First-principles data

## KTlBr2 (space group P4/mmm)
DFT (LDA) results
mixing enthalpy with respect to Fm-3m KBr and Fm-3m TlBr: -7.234 meV per atom

## Al5InAs6 (space group P-31m)
hybrid DFT (HSE06) results
heat of formation: -0.25 eV atom⁻¹

## D019 WCo3
HSEsol results
calculated bandgap: 0.00 eV

## B2NP (space group No. 26), -3.6% biaxial strain in the (100) plane, other dimensions held
DFT (LDA) results
calculated min. direct gap: 0.702 eV

## MgZnCuInS4 (space group No. 82)
PET-OMat-S (machine-learned potential) results
isotropic shear modulus μ (Hill approximation): 25.70 GPa
Hill Young's modulus EH: 67.94 GPa
highest Γ-point phonon frequency of the simulation cell: 339.2 cm⁻¹
mixing enthalpy with respect to I-42m Mg2CuInS4 and I-42m Zn2CuInS4: 0.925 meV per atom
ν (Hill average): 0.322
longitudinal sound speed in the polycrystalline material: 5.074 km s⁻¹

## delafossite copper gallium oxide, at 10 GPa
r²SCAN+D3(BJ)-ATM results
static dielectric constant κ: 9.5

## beta-MoB (space group Cmcm), +2.4% biaxial strain in the (100) plane
MACE-MPA-0 (machine-learned potential) results
strain energy: 21.30 meV per atom
mean in-plane normal stress in the tension-positive convention: 13.50 GPa

## CsErS2 (space group No. 166), -1.2% biaxial strain in the (0001) plane
PBEsol+SOC results
magnetic moment: 0.72 μ_B/atom

## Mg2HgZn2O5 (space group No. 160), at 3 GPa
HSEsol results
calculated min. direct gap: 1.124 eV

## K3RbGe2As4 (space group No. 8), +2% uniaxial strain along [100]
DFT (r2SCAN) results
first-shell Rb bond distance (max.): 3.638 Å
mean transverse normal strain: -0.456 %

## Gd2Si2O7 (gadolinium pyrosilicate) (space group No. 12), at 20 GPa
BEEF-vdW results
atomic volume: 11.8 Å³ per atom
lab value: Gd2Si2O7 (P-1) at ambient pressure: volume 12.29 Å³/atom (diffraction)

## Mg2Cd3S4Se (space group No. 160), -1.5% biaxial strain in the (10-10) plane
TASK results
calculated bandgap: 2.73 eV

## MgAgP (space group P4/nmm)
vdW-DF2 results
heat of formation: -0.25 eV atom⁻¹

## Al5P3As2 (space group No. 160)
WC results
calculated min. direct gap: 2.259 eV

## V2Cu3Pd3 (space group No. 21)
mBEEF results
remark: not the ground state; doubtful: it includes the strain energy of another functional's geometry
heat of formation: -0.21 eV atom⁻¹

## wurtzite CdTe (space group P63mc), +2% biaxial strain in the (11-20) plane
hybrid DFT (HSE06) results
strain component in the direction normal to (11-20): -1.780 %

## V3Se2 (space group No. 139), on the lattice of Nb3Se2
DFT (LDA) results
average DOS within approximately ±0.2 eV of the Fermi level: 1.087 states/eV per atom

## Be2CdZn3Te6 (space group No. 156), +4.5% shear strain between [1-100] and [11-20]
DFT (PBEsol) results
minimum optical phonon frequency ω_min at the Γ point (imaginary modes negative): 24.34 cm⁻¹

## ZrTi2Ru3 (space group No. 123)
hybrid DFT (HSE06) results
remark: without LO-TO splitting
maximum zone-center phonon frequency (no LO-TO splitting): 377 cm⁻¹

## Mn3V2O8 (space group P-1)
PBE0 results
magnetic moment: 1.15 μ_B/atom

## Na3TeF (space group No. 221)
SCAN0 results
calculated min. direct gap: 4.579 eV

## Cs3RbCu2P2 (space group Pm), -1.2% biaxial strain in the (100) plane
DFT (r2SCAN) results
remark: doubtful
static dielectric constant κ: 12.3

## KYIn2Br6 (space group No. 146)
DFT (PBEsol) results
c13: 10.86 GPa
c33: 11.49 GPa
c44: 5.04 GPa
ν (Hill average): 0.394
longitudinal sound speed in the polycrystalline material: 2.143 km s⁻¹
transverse elastic wave velocity in the polycrystal: 0.896 km s⁻¹

## Ba2SrCa (space group No. 99)
DFT (r2SCAN) results
average DOS within approximately ±0.2 eV of the Fermi level: 1.166 states/eV per atom
average Fermi velocity: 2.195 10⁵ m/s
isotropically averaged Drude plasma energy: 1.668 eV
bare in-plane plasma frequency ωp,ab: 1.734 eV
directionally averaged resistivity–mean free path product: 55.14 10⁻¹⁶ Ω m²
product of resistivity and electron mean free path in the ab plane: 51.49 10⁻¹⁶ Ω m²